* ScAgF4 [P21/c]: PET-MAD-S 1.6 (machine-learned potential) V/N 14.4 Å^3/atom
* TiW2Mn [P4/nmm]: r²SCAN V/N 14.6 Å^3/atom
* Nb2Mo3WCr2N4 [I4mm]: SevenNet-l3i5 (machine-learned potential) V/N 12.0 Å^3/atom
* ZrTaCSn [P-3m1]: PET-OMAD-S (machine-learned potential) V/N 16.4 Å^3/atom
* Ba2Sr6Au [Fm-3m]: r²SCAN+SOC V/N 53.7 Å^3/atom
* La3Au2 [Fmmm]: r²SCAN V/N 28.8 Å^3/atom
* NbRh [P2/m]: MACE-MPA-0 (machine-learned potential) V/N 16.1 Å^3/atom; vs experiment: NbRh (P4/mmm): volume = 15.38 Å³/atom (diffraction)
* Mg2LaCd3 [Amm2]: TM V/N 23.8 Å^3/atom
* K2NaP [P63mc]: SevenNet-0 (machine-learned potential) V/N 32.5 Å^3/atom
* RhCuNi2Pd2 [I4mm]: PET-OMat-S (machine-learned potential) V/N 13.1 Å^3/atom
* BaSr3Ca4Sn4 [Pm]: PET-MAD-S 1.6 (machine-learned potential) V/N 35.8 Å^3/atom
* Hg2Mg2Zn2SSe5 [Cm]: PET-OMAD-S (machine-learned potential) V/N 25.1 Å^3/atom
* Se [Cmcm]: GGA-PBEsol V/N 21.9 Å^3/atom; vs experiment: Se (P21/c): volume = 30.28 Å³/atom (diffraction)
* Pt6Ag5 [C2/m]: PET-OMAD-S (machine-learned potential) V/N 15.6 Å^3/atom
* SrPb4Se2S3 [Immm]: BEEF-vdW V/N 29.2 Å^3/atom
* CuAlSSe [Ama2]: HSE V/N 20.3 Å^3/atom
* WMoSSe3 [Pm]: PET-OMat-S+D3(BJ) (machine-learned potential) V/N 19.3 Å^3/atom
* PbSi2Ge3 [C2221]: GGA-PBEsol V/N 24.1 Å^3/atom
* Sb4SiSe4S4 [Imm2]: PBEsol+D3 V/N 26.0 Å^3/atom
* Cu3SbSe4 [Pmm2]: PET-OMAD-S (machine-learned potential) V/N 22.3 Å^3/atom; vs experiment: Cu3SbSe4 (I-42m): volume = 22.59 Å³/atom (diffraction)
* VW2 [I4/mmm]: r²SCAN V/N 14.9 Å^3/atom
* perovskite-type CdGeO3: GGA-PBEsol V/N 10.3 Å^3/atom; vs experiment: CdGeO3 (C2/c): volume = 13.41 Å³/atom (diffraction)
* Mg2AlGaTe2Se3 [C2/m]: r²SCAN+D3(BJ) V/N 25.3 Å^3/atom
* RhNiCuZn [F-43m]: r²SCAN+rVV10 V/N 12.1 Å^3/atom